First-principles data

Calculations on IrMn₃ in No. 194 ((10-10) plane strained biaxially by +2.4%) with r2SCAN meta-GGA yield a theoretical band-gap energy of 0.00 eV. In experiments on unstrained IrMn3 (L12 (AuCu3 type), Pm-3m), the band gap is 0 eV (metallic, no gap).
With PBE+D3(BJ)+SOC, we obtain for CuSe in P4/nmm (-0.75% uniaxial strain along [100]) a density of states within about 0.2 eV of the Fermi energy of 0.677 states/eV per atom and a mean magnitude of the group velocity on the Fermi surface of 4.651 10⁵ m/s.
Calculations on Ba₂O₆PbZr in No. 123 ((110) plane strained biaxially by +0.5%) with HSE06@PBE (remark: doubtful: the step to a band edge, which was taken from another method's bands, may not hold here) yield a theoretical band-gap energy of 2.61 eV.
With PBE+D3(BJ), we obtain for As₄GaSb₃ in No. 160 (remark: doubtful: it includes the strain energy of another functional's geometry) an E_f of 0.16 eV atom⁻¹.
With GGA-PBE, we obtain for AgSbSeTe in P3m1 (+2% biaxial strain in the (0001) plane) a lattice strain perpendicular to the (0001) planes of -2.012 %.
With PBE+U, we obtain for CaAgCrF6 in P-31c an E_f of -3.04 eV atom⁻¹.
Calculations on MgCdS2 in P3m1 (-3% uniaxial strain along [11-20]) with PBE0@PBE yield a theoretical band-gap energy of 3.59 eV.
With MS2, we obtain for B2 HgLa a volume of 29.0 Å³ per atom. As measured, it has a volume of 28.85 Å³/atom (diffraction).